Simulation summary

| formula | symmetry | method | result | lab value |
|---|---|---|---|---|
| Pd(HF2)F4 | No. 12 | hybrid DFT (HSE06) | theoretical min. direct gap 1.86 eV | - |
| SrZrO3 | No. 62 | hybrid DFT (HSE06) | theoretical min. direct gap 5.37 eV | - |
| Sr3Al2P4 | No. 15 | hybrid DFT (HSE06) | theoretical min. direct gap 1.97 eV | - |
| Mg3Si4O10(O2) | No. 9 | hybrid DFT (HSE06) | theoretical min. direct gap 5.54 eV | - |
| CaSiAs2 | No. 122 | hybrid DFT (HSE06) | theoretical min. direct gap 2.09 eV; theoretical density 3.74 g/cm^3; decomposition energy (negative if stable) 73 meV atom⁻¹ | - |
| Ca3CdO4 | No. 44 | hybrid DFT (HSE06) | theoretical min. direct gap 3.72 eV | - |
| GdTiSbO6 | P312 | hybrid DFT (HSE06) | theoretical min. direct gap 4.75 eV; theoretical band gap including spin-orbit coupling 4.61 eV | - |
| Cd4OS3 | No. 215 | hybrid DFT (HSE06) | theoretical min. direct gap 1.41 eV | - |
| TlAc3O6 | No. 36 | hybrid DFT (HSE06) | theoretical min. direct gap 3.09 eV | - |
| In2GeSe | No. 122 | hybrid DFT (HSE06) | theoretical min. direct gap 0.49 eV; theoretical band gap including spin-orbit coupling 0.39 eV | - |
| BaAg2SnS4 | I222 | hybrid DFT (HSE06) | theoretical min. direct gap 1.94 eV; theoretical band gap including spin-orbit coupling 1.38 eV | band gap 1.88 eV (orthorhombic, single crystal) |
| MoTeS | No. 164 | hybrid DFT (HSE06) | theoretical min. direct gap 1.76 eV | - |
| TaSb3O8 | Pc | hybrid DFT (HSE06) | theoretical min. direct gap 3.86 eV | - |
| Cd3MnTe4 | No. 121 | hybrid DFT (HSE06) | theoretical min. direct gap 1.89 eV | - |
| MgZrN2 | I41/amd | hybrid DFT (HSE06) | theoretical min. direct gap 1.61 eV; theoretical band gap including spin-orbit coupling 1.58 eV; theoretical density 5.26 g/cm^3; decomposition energy (negative if stable) -105 meV atom⁻¹ | - |
| Mg4VO5 | No. 87 | r2SCAN+U | theoretical min. direct gap 2.55 eV | - |
| chalcopyrite CdSiP2 | - | hybrid DFT (HSE06) | theoretical min. direct gap 1.98 eV; theoretical band gap including spin-orbit coupling 1.98 eV | smallest direct gap 2.71 eV (300 K, reflectance spectra), band gap 2.2 eV |
| SnSiO4 | No. 82 | hybrid DFT (HSE06) | theoretical min. direct gap 5.43 eV | - |
| pyrochlore Gd2Sn2O7 | - | hybrid DFT (HSE06) | theoretical min. direct gap 4.53 eV | band gap 4.9 eV (experimental value quoted from Pei et al.) |
| MgS2O7 | No. 2 | hybrid DFT (HSE06) | theoretical min. direct gap 7.94 eV; theoretical density 2.42 g/cm^3; decomposition energy (negative if stable) -81 meV atom⁻¹ | - |
| wurtzite GaSb | - | HSEsol | theoretical min. direct gap 0.69 eV; theoretical density 5.67 g/cm^3; decomposition energy (negative if stable) 11 meV atom⁻¹ | GaSb (P63mc): band gap 0.84 eV (nanostructure, monochromated valence EELS onset); GaSb (zincblende, F-43m): density 5.62 g/cm³ |
| AcAlO3 | No. 221 | hybrid DFT (HSE06) | theoretical min. direct gap 5.59 eV | - |
| Li2GeS3 | No. 9 | r2SCAN+rVV10 | theoretical min. direct gap 3.01 eV | - |
| Al2CO | R-3m | hybrid DFT (HSE06) | theoretical min. direct gap 1.76 eV | - |